Computed values

Compound	Symmetry	System	Theory	Remark	Result	expt.
Ba2Sr3Ga5Sn	P-6m2	As substitutional on Sn (AsSn), 1 in 4	HSE06	doubtful	DOS within ~0.4 eV of EF 0.218 states/eV per atom	-
AgInBi	F-43m	neutral Ag-on-In antisite defect (AgIn), 24-atom cell	r2SCAN	-	mean radial shift ⟨Δr⟩ of the defect's first neighbours (negative if inward) 0.012 Å; maximum atomic displacement in the host lattice 0.081 Å	-
Ba3NbCr2O9	P-3m1	neutral Cr vacancy (VCr), 30-atom cell	HSE06	-	DOS within ~0.4 eV of EF 0.036 states/eV per atom; spin polarisation of the electronic states near the Fermi level -6.62 %; total spin moment ms of the cell 2 μB; largest single-site spin moment (m_max) 2.446 μB	-
Zr3SnN	Cmcm	-	HSE06	-	calculated Eg 0.00 eV	-
Y2PTe	P63/mmc	(11-20) surface, 8.1 Å film	r2SCAN	-	DOS within ~0.2 eV of EF 0.488 states/eV per atom	-
Pt5AgZn6	Cmmm	neutral Pt vacancy (VPt) (site 3 of 3), 36-atom cell	PBEsol	-	DOS within ~0.4 eV of EF 0.229 states/eV per atom	-
Mg3Cd3Se4Te2	P3m1	Sb substitutional on Te (SbTe) (next to 4 Cd), 1 in 8	HSE06	doubtful: it includes the strain energy of another functional's geometry	substitutional energy 1.79 eV	-
La10Sn3Sb3	P-62m	neutral La vacancy (VLa) (next to 10 La, 3 Sb and 2 Sn), 32-atom cell, from the pure elements	MACE-MPA-0 (machine-learned potential)	-	E_f 1.85 eV	-
Pb2TaRuO6	R-3	(11-20) surface, 5.6 Å film	r2SCAN+rVV10	-	largest single-site spin moment (m_max) 0.553 μB	-
CuGe2P3	Cc	(010) surface, 5.7 Å film	PBEsol	-	specific surface energy 0.94 J m⁻²	-
BaNi2Ge	R-3m	(11-20) surface, 4.1 Å film	PBEsol	-	specific surface energy 1.10 J m⁻²	-
TaVO5	P4/n	(100) surface, 10.2 Å film	HSE06	doubtful: the cell's symmetry or starting geometry may have kept it from a lower structure	calculated smallest direct gap 3.123 eV	-
K2N2F	P-1	P substitutional on N (PN), 1 in 14	SOGGA	-	DOS within ~0.4 eV of EF 0.373 states/eV per atom	-
Mg2CdZn2S5	I-4m2	-	r2SCAN	-	enthalpy of formation -1.22 eV/atom	-
Cs4Re6Se13	C2/c	W substituting for Re (site 2 of 3), 1 in 12	AM05	doubtful: it includes the strain energy of another functional's geometry	substitutional energy 0.07 eV	-
SnSi11	P31m	neutral O interstitial, 36-atom cell	PBEsol	-	calculated largest energy gap near the Fermi level 0.248 eV; calculated energy gap between occupied and unoccupied states 0.248 eV	-
cesium octahydridotriborate	Cmcm	-	HSE06	-	cell length a 7.513 Å; unit cell dimension b 8.716 Å; lattice parameter c 8.957 Å	-
Cu3ZnAl2	Imma	-	r2SCAN	-	cell length a 4.165 Å; unit cell dimension b 5.841 Å; lattice parameter c 12.53 Å	-
Zr2RuGa3	P63/mmc	(10-10) surface, 4.5 Å film	HSE06	-	workfunction 3.50 eV	-
CaCo2Sb2	I4/mmm	-	PBEsol+DMFT	-	maximum long-time d-shell magnetic moment in the paramagnetic phase 0.468 μB; largest instantaneous d-shell magnetic moment 1.411 μB; ratio of the quasiparticle effective mass to the band mass 1.837	-
YRu2GeSi	-	(100) film, about 8 Å thick	PBEsol+DMFT	-	calculated Eg 0.00 eV	-
Zr2GaN	R3m	neutral Ga vacancy, 28-atom cell, from the pure elements	HSE06	doubtful: it includes the strain energy of another functional's geometry	E_f 3.14 eV	-
Ca2CuO3	Immm	-	r2SCAN	-	cell volume per atom 12.5 Å3/atom	volume 12.56 Å³/atom (diffraction)
Mg3HgTe3Se	R3m	-	PBEsol	-	electron effective mass m* 0.12 m0	-
CaIn2SnTe4	P2/m	Cd substitutional on In (CdIn) (site 2 of 2), 1 in 8	HSE06	-	DOS within ~0.4 eV of EF 0.328 states/eV per atom	-
La6P3As2Bi	P-1	neutral interstitial As (As(i)), 36-atom cell, from the pure elements	vdW-DF3-opt1	doubtful: it includes the strain energy of another functional's geometry	E_f 1.08 eV	-
Ge10Si5C	Pm	neutral Ge vacancy (VGe) (site 6 of 10), 64-atom cell, from the pure elements	PET-MAD-S 1.6 (machine-learned potential)	-	E_f 2.28 eV	-
HfSnSe2Te2	C2/m	(100) surface, 12.5 Å film	r2SCAN	-	calculated Eg 0.00 eV	-
A15 Ti3Ir	-	Rh substitutional on Ir (RhIr), 1 in 8	N12	-	substitutional energy 0.67 eV	-
Zr3Co8Ni	Cm	neutral Co vacancy (site 2 of 4), 36-atom cell, from the pure elements	r2SCAN	-	E_f 2.01 eV	-
strontium acetylide	C2/m	-	HSE06	-	cell volume per atom 19.4 Å3/atom	SrC2 (I4/mmm): volume 19.09 Å³/atom (diffraction)
MgRh2Zn3Si2	P3m1	neutral Si vacancy (VSi) (site 1 of 2), 32-atom cell	r2SCAN	doubtful: the result may have an error that comes from the set-up or the analysis	mean radial shift ⟨Δr⟩ of the defect's first neighbours (negative if inward) 0.010 Å	-